{"compound": "copper dialuminide", "space_group": "P3̄m1, no. 164", "method": "PBEsol", "average DOS within approximately ±0.2 eV of the Fermi level [states/eV per atom]": 0.269, "directionally averaged bare plasma frequency [eV]": 7.559, "in-plane Drude plasma frequency [eV]": 8.291, "bare c-axis plasma frequency ω_p,c [eV]": 5.825, "directionally averaged resistivity–mean free path product [10⁻¹⁶ Ω m²]": 9.999, "ab-plane ρ × λ [10⁻¹⁶ Ω m²]": 8.798}
{"compound": "W₅Ti₃ intermetallic", "space_group": "R32, no. 155", "method": "AM05", "average DOS within approximately ±0.2 eV of the Fermi level [states/eV per atom]": 1.098}
{"compound": "diamond-cubic germanium", "system": "-0.75% (001) biaxial strain", "method": "PBE", "remark": "doubtful", "average DOS within approximately ±0.2 eV of the Fermi level [states/eV per atom]": 0.025}
{"compound": "gamma-zirconium monohydride", "system": "applied [001]–[100] shear of +0.75%", "method": "PBEsol", "average DOS within approximately ±0.2 eV of the Fermi level [states/eV per atom]": 0.547, "average electron speed at the Fermi level [10⁵ m/s]": 3.161, "directionally averaged bare plasma frequency [eV]": 4.082, "directionally averaged resistivity–mean free path product [10⁻¹⁶ Ω m²]": 12.54, "E_strained − E_unstrained [meV/atom]": 0.089, "shear stress τ [GPa]": 0.319}
{"compound": "B2 IrAl", "system": "pressurized to 4 GPa", "method": "AM05", "remark": "doubtful", "average DOS within approximately ±0.2 eV of the Fermi level [states/eV per atom]": 0.219, "average electron speed at the Fermi level [10⁵ m/s]": 4.075}
{"compound": "RuIr", "space_group": "P-3m1", "method": "PBEsol", "average DOS within approximately ±0.2 eV of the Fermi level [states/eV per atom]": 0.858, "average electron speed at the Fermi level [10⁵ m/s]": 5.330, "directionally averaged bare plasma frequency [eV]": 7.987, "in-plane Drude plasma frequency [eV]": 8.409, "bare c-axis plasma frequency ω_p,c [eV]": 7.066, "directionally averaged resistivity–mean free path product [10⁻¹⁶ Ω m²]": 5.167}
{"compound": "rock-salt ScN", "space_group": "Fm-3m", "system": "+2.4% uniaxial strain along [110], other dimensions held", "method": "LDA", "average DOS within approximately ±0.2 eV of the Fermi level [states/eV per atom]": 0.033, "E_strained − E_unstrained [meV/atom]": 8.428, "uniaxial stress (tension positive) [GPa]": 10.14}
{"compound": "face-centered tetragonal indium metal", "system": "+3% [100] uniaxial strain, lateral dimensions fixed", "expt.": "unstrained In (I4/mmm): plasma energy 10.9 eV (unrestricted Drude plus two-Lorentz fit)", "method": "PBE", "average DOS within approximately ±0.2 eV of the Fermi level [states/eV per atom]": 0.477, "average electron speed at the Fermi level [10⁵ m/s]": 13.83, "directionally averaged bare plasma frequency [eV]": 9.768, "directionally averaged resistivity–mean free path product [10⁻¹⁶ Ω m²]": 7.665, "uniaxial stress (tension positive) [GPa]": 1.117}